{"compound": "ordered Na0.5Li0.5TaS2", "space_group": "P-3m1, No. 164", "method": "PET-MAD-S 1.6 (machine-learned potential)", "VRH shear modulus G [GPa]": 55.35, "Young's modulus (Voigt–Reuss–Hill average) [GPa]": 135.5, "C11 [GPa]": 174.7, "C12 [GPa]": 60.11, "C13 [GPa]": 34.57, "C33 [GPa]": 139.6}
{"compound": "NaGaH4", "space_group": "F-43m, No. 216", "method": "DFT-PBEsol", "calculated band-gap energy [eV]": 4.14}
{"compound": "ordered ZrS0.5Te0.25Se1.25", "space_group": "P1, No. 1", "method": "rVV10", "remark": "doubtful: it relaxed to a cell whose proportions differ from the given one's by over 8%", "compression modulus [GPa]": 33}
{"compound": "Ir2PdGa", "space_group": "P4/mmm, No. 123", "method": "DFT-PBEsol", "N(E) within ~0.2 eV of EF [states/eV per atom]": 0.745, "average vF [10⁵ m/s]": 3.658}
{"compound": "CaYZn4", "space_group": "Immm, No. 71", "method": "HISS", "average volume per atom [Å^3/atom]": 21.1}
{"compound": "TiNb3B4", "space_group": "Cm", "method": "MS-PBEl", "enthalpy of formation [eV per atom]": -0.82}
{"compound": "ordered CdS0.25Se0.75", "space_group": "P-4m2, No. 115", "method": "PET-MAD-S 1.6 (machine-learned potential)", "average volume per atom [Å^3/atom]": 27.9}
{"compound": "Ti3C", "space_group": "R-3c, No. 167", "system": "same cell size and shape as Ti3O", "method": "DFT-PBEsol", "N(E) within ~0.2 eV of EF [states/eV per atom]": 0.781}
{"compound": "Y2AlN3", "space_group": "P-3m1, No. 164", "method": "DFT-PBEsol", "lowest optical-branch frequency at the BZ center (negative for an imaginary mode) [cm^-1]": 125.4}
{"compound": "ScSnTe", "space_group": "P4/nmm", "system": "+1% biaxial strain in the (001) plane", "method": "DFT-HSE06", "calculated band-gap energy [eV]": 0.00}
{"compound": "WHfSi2", "space_group": "Imm2", "method": "DFT-PBEsol", "calculated band-gap energy [eV]": 0.00}
{"compound": "TaAu", "space_group": "Cmme, No. 67", "method": "DFT (LDA)", "N(E) within ~0.2 eV of EF [states/eV per atom]": 0.693, "average vF [10⁵ m/s]": 4.849}
{"compound": "Cu2CdSiSe4", "space_group": "Pmn21", "system": "+4.5% shear strain between [100] and [001]", "method": "DFT-PBEsol", "calculated band-gap energy [eV]": 0.35}
{"compound": "V2W2C3", "space_group": "Imm2, No. 44", "method": "DFT-PBEsol", "average volume per atom [Å^3/atom]": 10.5}
{"compound": "LaScIn2O6", "space_group": "R-3", "system": "-1.6% uniaxial strain along [11-20]", "method": "SevenNet-l3i5+D3(BJ) (machine-learned potential)", "strain energy Es [meV atom⁻¹]": 1.935, "stress along the uniaxial loading direction (positive for tension) [GPa]": -2.529}
{"compound": "IrRu", "space_group": "C2/m, No. 12", "method": "vdW-DF-C09", "N(E) within ~0.4 eV of EF [states/eV per atom]": 0.954, "enthalpy of mixing ΔH_mix with respect to pure P63/mmc ruthenium and P63/mmc iridium [meV atom⁻¹]": -78.36}
{"compound": "wurtzite CdTe", "space_group": "P63mc", "system": "+1.5% biaxial strain in the (11-20) plane, other dimensions held", "method": "DFT-HSE06", "calculated direct gap Eg,dir [eV]": 1.407, "measured": "CdTe (P63mc): band gap = 1.47 eV (film, UV-Vis absorption)"}
{"compound": "RuPt", "space_group": "P4/nmm, No. 129", "method": "SCAN", "calculated band-gap energy [eV]": 0.00}
{"compound": "ZnTl2Se4", "space_group": "I-42m, No. 121", "method": "DFT (LDA)", "lowest optical-branch frequency at the BZ center (negative for an imaginary mode) [cm^-1]": 49.38}
{"compound": "YMn2Pb2", "space_group": "I4/mmm, No. 139", "method": "DFT-HSE06", "remark": "not the ground state", "total magnetic moment per atom [μ_B/atom]": 1.66}
{"compound": "cotunnite-type PbBr2", "space_group": "Pnma", "system": "at 2 GPa", "method": "DFT-HSE06", "calculated band-gap energy [eV]": 4.09, "measured": "PbBr2 (Pnma) at ambient pressure: band gap = 4.1 eV (8 K, two-photon excitation spectroscopy)"}
{"compound": "WCu2", "space_group": "I4/mmm, No. 139", "system": "same cell size and shape as TaCu2", "method": "HSEsol", "N(E) within ~0.2 eV of EF [states/eV per atom]": 0.423, "average vF [10⁵ m/s]": 6.405}
{"compound": "Ta2WNb", "space_group": "F-43m, No. 216", "method": "DFT-PBEsol", "N(E) within ~0.2 eV of EF [states/eV per atom]": 1.021, "average vF [10⁵ m/s]": 6.335, "VRH shear modulus G [GPa]": 71.64, "Young's modulus (Voigt–Reuss–Hill average) [GPa]": 194.7, "C11 [GPa]": 335.8, "C12 [GPa]": 177.4}
{"compound": "AgLaSn", "space_group": "P4/nmm, No. 129", "method": "DFT-PBEsol", "electron-phonon resistivity at 300 K [μΩ cm]": 57.3}
{"compound": "Cs2KAc3Te6", "space_group": "C2/m, No. 12", "method": "PET-MAD-S 1.6 (machine-learned potential)", "transverse elastic wave velocity in the polycrystal [km s⁻¹]": 1.619, "Debye temperature from elastic constants [K]": 151.4}
{"compound": "ZrSn2S6", "space_group": "C2/m, No. 12", "method": "rVV10", "enthalpy of formation [eV per atom]": -0.86}
{"compound": "FeB-type HfSi", "method": "DFT-HSE06", "N(E) within ~0.2 eV of EF [states/eV per atom]": 0.170}
{"compound": "tetragonal SrTiO3", "space_group": "I4/mcm, No. 140", "system": "under uniaxial strain of +2% in the [100] direction, other dimensions fixed", "method": "rigid-ion Morse (force field)", "remark": "doubtful", "strain energy Es [meV atom⁻¹]": 4.563, "stress along the uniaxial loading direction (positive for tension) [GPa]": 5.916}
{"compound": "SrMgGa2Al", "space_group": "I-4m2, No. 119", "method": "DFT-r2SCAN", "enthalpy of formation [eV per atom]": -0.44}
{"compound": "Pt6GaGe", "space_group": "I-42m", "method": "DFT-HSE06", "average volume per atom [Å^3/atom]": 15.0}
{"compound": "TiSn2C3", "space_group": "P63mc", "method": "DFT-PBEsol", "average volume per atom [Å^3/atom]": 14.9}
{"compound": "TaAlSeCl4", "space_group": "C2, No. 5", "method": "LMBJ", "harmonic mean of the directional hole effective masses [m₀]": 0.650}